Simulation summary

r2SCAN+U run on MgMn2MoO6 in Pna21, #33 finished: atomic volume = 11.6 Å³ per atom
r2SCAN meta-GGA run on Ca4AuSb3 in P21/m finished: formation energy per atom = -1.12 eV/atom
r2SCAN meta-GGA run on Be19B2C9 (0001) surface in R3m, #160 finished: E_surf = 0.74 J m-2
r2SCAN meta-GGA run on CuIn3Si2 in Pbcm finished: formation energy per atom = 0.04 eV/atom
r2SCAN+rVV10 run on cadmium telluride (CdTe) in Pbca, #61, (001) face finished: valence band maximum below the vacuum level = 5.76 eV; vs experimental value: CdTe (F-43m): ionisation energy 5.7 eV
r2SCAN meta-GGA run on BaMn3Se4 in Pnma, #62 finished: calculated Eg = 2.05 eV
DFT (PBEsol) run on marcasite-type iron diselenide finished: formation energy per atom = -0.46 eV/atom; vs experimental value: formation enthalpy -108.7 kJ/mol (powder, 298.15 K, assessed thermochemical data)
r2SCAN meta-GGA run on Ga2GeSb in I-42d finished: relative energy of the α-NaFeO2-type phase = 186 meV/atom
HSE06 hybrid DFT run on Na3AlSiO4(CO3) in P21/m, #11 finished: HSE06 bulk modulus = 83 GPa, shear modulus (HSE06) = 35 GPa, HSE06 Young's modulus = 93 GPa, specific modulus = 32.5 GPa cm³/g
r2SCAN meta-GGA run on Mn6Ni5Cu25 in P4/mmm, #123 finished: largest local moment = 3.79 μ_B, μ_0M_s = 0.00 T, absolute spin polarisation at the Fermi level = 0.00 %, energy by which FM order is favored over the best competing order = -49 meV per magnetic atom
HSE06, on r2SCAN's cells run on WO3 in P63 finished: HSE06 band gap change under 1% in-plane tensile strain = -339 meV
r2SCAN meta-GGA run on SrScRhS4 in Pnma, #62 finished: net spin moment = 0.00 μ_B/atom
r2SCAN meta-GGA run on Ti5Co2GaC5 in P4/mmm finished: net spin moment = 0.00 μ_B/atom
r2SCAN meta-GGA run on LaSc2Ge3 in P-1, #2 finished: calculated density = 5.58 g/cm^3, formation energy ΔEcp relative to the most competing phases = 73 meV/atom, cohesive energy Ec = 4.79 eV/atom, Fermi-level density of states = 0.51 per eV per atom
r2SCAN+rVV10 run on ordered GeSe0.8S0.2 in Cmcm, #63 finished: calculated density = 4.57 g/cm^3, formation energy ΔEcp relative to the most competing phases = 31 meV/atom, cohesive energy Ec = 3.64 eV/atom, Fermi-level density of states = 0.06 per eV per atom
r2SCAN+rVV10 run on CaCd7Al4As4S8 in Cm, #8 finished: calculated density = 4.50 g/cm^3, formation energy ΔEcp relative to the most competing phases = 28 meV/atom, cohesive energy Ec = 3.49 eV/atom